| Crystal | Symmetry | System | Theory | Remark | Result | measured |
|---|---|---|---|---|---|---|
| Nb3Te4 | P63/m | +1.5% biaxial strain in the (0001) plane | SevenNet-l3i5 (machine-learned potential) | - | strain energy per atom 2.398 meV atom⁻¹; half-trace of the in-plane stress tensor (compression negative) 0.949 GPa | - |
| Sn2Bi2Au3Pt | P3m1, No. 156 | P = 1 GPa | PW91 | - | theoretical energy band gap 0.0 eV | - |
| Cd4Sc | I4/m, No. 87 | - | PW91 | doubtful: it includes the strain energy of another functional's geometry | E_form -0.1 eV atom⁻¹ | - |
| AlTl3 | P-6m2, No. 187 | P = 0.5 GPa | PW91 | - | ⟨vF⟩ 8.684 10⁵ m/s | - |
| TaLi2PO6 | R3, No. 146 | - | MACE-MPA-0 (machine-learned potential) | - | V/N 9 Å^3/atom | - |
| Ga2InAs3 | I-4m2, No. 119 | (001) biaxial strain, ε = +2.4% | PBE+D3(BJ) | - | V/N 26 Å^3/atom | - |
| 1T-HfS2 | P-3m1 | - | PBE+D3(BJ) | - | V/N 22 Å^3/atom | - |
| MnZnTe2 | R-3m | - | HSE06 | - | theoretical energy band gap 0.0 eV | MnZnTe2 (alloy, F-43m): optical gap = 2.0 eV (UV-vis-NIR absorption edge) |